Benchmark for C15 HoIr2

Volume
- calculated, DFT (LDA): 16.98 Å³/atom
- calculated, LAK: 18.12 Å³/atom
- calculated, DFT-r2SCAN: 17.63 Å³/atom
- calculated, DFT-HSE06: 17.5 Å³/atom
- calculated, PBE0: 17.52 Å³/atom
- calculated, HSE06+D3: 16.88 Å³/atom
- calculated, DFT-PBEsol: 17.35 Å³/atom
- calculated, DFT-PBE: 17.99 Å³/atom
- calculated, optB86b-vdW: 17.66 Å³/atom
- calculated, rVV10: 18.51 Å³/atom
- calculated, r2SCAN+rVV10: 17.44 Å³/atom
- calculated, vdW-DF-cx: 17.44 Å³/atom
- calculated, PET-OMat (a learned potential that was trained on PBE), at its own relaxed structure and not DFT's: 18 Å³/atom
- calculated, RPBE: 18.31 Å³/atom
- expt.: 17.60 Å³/atom (diffraction)
- expt.: 17.51 Å³/atom (diffraction)

Lattice constant a
- calculated, BEEF-vdW: 7.578 Å
- calculated, PBE0: 7.492 Å
- calculated, DFT-HSE06: 7.489 Å
- calculated, revPBE+D3: 7.465 Å
- calculated, r2SCANh: 7.489 Å
- calculated, rev-vdW-DF2: 7.515 Å
- calculated, vdW-DF2: 7.753 Å
- calculated, DFT-PBEsol: 7.467 Å
- calculated, PBE+D3: 7.49 Å
- calculated, AM05: 7.454 Å
- calculated, DFT-r2SCAN: 7.507 Å
- calculated, rVV10: 7.631 Å
- calculated, DFT (LDA): 7.415 Å
- calculated, DFT-PBE: 7.558 Å
- expt.: 7.49 Å (C15 Cu2Mg type)
- expt.: 7.503 Å (diffraction)